DFT results

stannic oxide (P3$_{2}$21), (0001) surface plane, 6.4 Å thick film
functional: MACE-MPA-0 (machine-learned potential)
surface formation energy: 0.62 J m⁻²

tungsten disulphide (P6$_{3}$/mmc), two-dimensional (2D) nanosheet, 1 layer thick
functional: rev-vdW-DF2
CBM depth below vacuum: 3.99 eV
experimental value: WS2 (R3m): electron affinity 3.62 eV (film, 1 layer, inverse photoemission with UPS)